Computed values

HSE06+D3(BJ) run on rhombohedral Mg2CdHg3O6 (space group R3) finished: calculated minimum direct band gap = 0.725 eV
GW (G0W0 from PBE) run on orthorhombic Ga2AsCl (space group Pmn21) finished: calculated minimum direct band gap = 1.698 eV
DFT-LDA run on tetragonal BaCaZr2O6 (space group P4/mmm) finished: calculated minimum direct band gap = 3.430 eV
r2SCAN+D3(BJ) run on hexagonal indium monotelluride (space group P63/mmc) finished: calculated minimum direct band gap = 0.800 eV [observed: InTe (P63/mmc): band gap = 1.8 eV (film, 2 layers, scanning tunnelling spectroscopy)]
HSE run on α-bismuth triborate (space group C2) finished: calculated minimum direct band gap = 5.722 eV
HSE06@PBE run on Pb2ZrSnO6 (space group Fm-3m) finished: calculated minimum direct band gap = 3.678 eV
GW (G0W0 from PBE) run on cubic germanium selenide (remark: doubtful: the gap is so narrow that the bands may be crossed or inverted) finished: calculated minimum direct band gap = 0.114 eV [observed: GeSe (orthorhombic layered, Pnma): smallest direct gap = 1.21 eV (300 K, photoreflectance)]
HSE06@PBE run on theta-alumina (space group C2/m), under +1.5% shear between [010] and [100] finished: calculated minimum direct band gap = 6.970 eV [observed: unstrained Al2O3 (R-3c): band gap = 8.8 eV]
HSE06@PBE run on trigonal SnSi5 (space group P3m1) finished: calculated minimum direct band gap = 0.950 eV
PW91 run on zirconium diselenide, two-dimensional crystal finished: calculated minimum direct band gap = 1.121 eV
HSE06@PBE run on monoclinic silver phosphate (space group C2/c) finished: calculated minimum direct band gap = 2.231 eV
WC run on Ba2BiTaO6 (space group R-3) finished: calculated minimum direct band gap = 2.590 eV [observed: Ba2BiTaO6 (R-3): band gap = 3.2 eV (film, 40 nm, optical absorption)]